DFT results

We ran DFT-HSE06 on LaCuTe (P4/nmm, No. 129) and found that its calculated band gap Eg is 0.00 eV.
When ScAgTe2 (P-4m2, No. 115) is calculated with HSE06+D3, the calculated band gap Eg is 2.04 eV.
When KSeS7 (Cm, No. 8) is calculated with r2SCAN+D3(BJ), the calculated band gap Eg is 0.00 eV.
When SrMg3O4 (Cmmm, No. 65) is calculated with DD-r2SCANH, the calculated band gap Eg is 6.29 eV.
When Zr2CoIr3In2 (C222) (+1% biaxial strain in the (010) plane) is calculated with HSEsol, the calculated band gap Eg is 0.00 eV.
We ran HISS on YPd2Zn (Fm-3m, No. 225) and found that its calculated band gap Eg is 0.00 eV.
When ceria (CeO2) (+1.5% biaxial strain parallel to (111), zero out-of-plane strain) is calculated with DD-r2SCANH, the calculated band gap Eg is 3.14 eV. Experimentally, unstrained CeO2 (Fm-3m) has a band gap of 3.15 eV.
When ordered GeS0.25Se1.75 (P3m1, No. 156) (lattice fixed to that of Sn4SSe7) is calculated with HISS+SOC, the calculated band gap Eg is 0.00 eV.
When La2O2ClI (P4mm) is calculated with mBEEF (remark: doubtful: it relaxed to a cell whose proportions differ from the given one's by over 8%), the calculated band gap Eg is 3.89 eV.
We ran DFT-HSE06 on TaVAl (Imma) and found that its calculated band gap Eg is 0.00 eV.
We ran DFT-HSE06 on CsVI3 (P6_3/mmc, No. 194) (remark: not the ground state) and found that its calculated band gap Eg is 3.41 eV.
We ran HISS on ZrInGa2 (I-4m2, No. 119) (lattice fixed to that of ZrInAl2) and found that its calculated band gap Eg is 0.00 eV.
We ran r2SCAN+SOC on hexagonal close-packed Ir (+2.4% (11-20) biaxial strain) and found that its calculated band gap Eg is 0.00 eV. Measurements on unstrained Ir (Fm-3m) find a band gap of 0 eV (a metal, no gap).
When Ir3PtAl4 (Pmmm, No. 47) is calculated with DFT-HSE06, the calculated band gap Eg is 0.00 eV.
We ran DFT-HSE06 on ZrS2 (Pbca, No. 61) and found that its calculated band gap Eg is 1.85 eV. Measurements on ZrS2 (1T octahedral layered, P-3m1) find a band gap of 1.68 eV.
When Ba2LuAsO6 (Fm-3m, No. 225) is calculated with SCAN, the calculated band gap Eg is 3.64 eV.